Computed values

Crystal & Space group & System & Functional & Volume [Å³/atom] & measured \\
\hline
cubic WO3 & - & -2% uniaxial deformation along [110] & PET-OMAD-S (machine-learned potential) & 13.7 & unstrained WO3 (P21/c): volume = 13.22 Å³/atom (diffraction) \\
Pb2MoO5 & C2/m & - & optB88-vdW & 18.2 & volume = 16.98 Å³/atom (diffraction) \\
ordered Ba0.5Sr0.5ZrO3 & Amm2 & (100) in-plane biaxial strain of +2.4% & PBE & 15.4 & - \\
ZrTiWSi6 & P2 & -1.5% biaxial strain in the (001) plane & PBEsol & 14.0 & - \\
TaTi3Si4 & Pmmm & (100) in-plane biaxial strain of +1% & PBEsol & 14.8 & - \\
Zr2TaCo2Si3 & Cmc2_1 & (001) in-plane biaxial strain of +1.6% & PET-OMat-S (machine-learned potential) & 15.3 & - \\
CoSb6Te2 & P-62m & at 4 GPa & rVV10 & 26.3 & - \\
SrSnO3 & Pm-3m & at 10 GPa & PBEsol & 12.7 & SrSnO3 (Pnma) at ambient pressure: volume = 13.07 Å³/atom (diffraction) \\
ScGaN2 & P3m1 & - & PBEsol & 10.3 & - \\
RbF & P63/mmc & - & LDA & 24.1 & RbF (Fm-3m): volume = 22.43 Å³/atom (diffraction) \\
Co2HfGa2 & I4/mmm & - & PBEsol & 14.2 & - \\
YNbN2S & P-6m2 & +1% uniaxial deformation along [0001] & MACE-MPA-0 (machine-learned potential) & 15.3 & - \\
Hg4SSe2Te & P3m1 & - & Stillinger-Weber (force field) & 28.6 & - \\
ordered BaZr0.5Ti0.5O3 & P4/mmm & (001) in-plane biaxial strain of -1.2% & rigid-ion Morse (force field) & 13.6 & - \\
RuAl2 & I4/mmm & - & vdW-DF-C09 & 13.9 & - \\
WPb2 & P6_222 & at 1 GPa & EAM (force field) & 25.7 & - \\
P2Se3 & Pnma & - & PBE+D3(BJ) & 21.7 & - \\
TiVO4 & I-4m2 & - & PBE & 11.3 & - \\
cubic Laves phase ZrZn2 & - & - & rev-vdW-DF2 & 16.3 & volume = 16.86 Å³/atom (diffraction) \\
InGa3Sb3As & Cm & - & LDA & 27.7 & - \\
YScAl2O6 & I-42m & - & SevenNet-l3i5+D3(BJ) (machine-learned potential) & 9.7 & - \\
Fe6Co5Ni & Pmmm & -0.8% uniaxial deformation along [010] & MACE-MPA-0 (machine-learned potential) & 11.7 & - \\
8H-SiC & P63mc & +1.6% biaxial strain in the (0001) plane & MACE-MPA-0 (machine-learned potential) & 10.9 & unstrained SiC (8-layer polytype, P63mc): volume = 10.34 Å³/atom (diffraction) \\
ordered Na0.25Cs0.75H & Pmmm & - & LDA & 25.1 & - \\
zinc-blende GaAs & - & (001) in-plane biaxial strain of -1.5% & rSCAN & 22.5 & unstrained GaAs (F-43m): volume = 22.59 Å³/atom (diffraction) \\
Al2SeS & P-3m1 & - & PBE+D3(BJ) & 23.0 & - \\
GaAlSb2 & R3m & - & PBEsol & 29.0 & - \\
ordered Ta0.6Nb0.4C & C2/m & - & LDA & 10.8 & - \\
YInAl2N4 & Pmmm & - & PBEsol & 11.3 & - \\
LaCuOSe & P4/nmm & - & PBEsol & 17.4 & volume = 18.19 Å³/atom (diffraction) \\
RuIrCo & P3m1 & +2% uniaxial deformation along [11-20] & PET-OMat-S (machine-learned potential) & 13.3 & - \\
PbFCl-type BaFBr & - & - & PET-OMat-S (machine-learned potential) & 26.5 & volume = 25.20 Å³/atom (diffraction) \\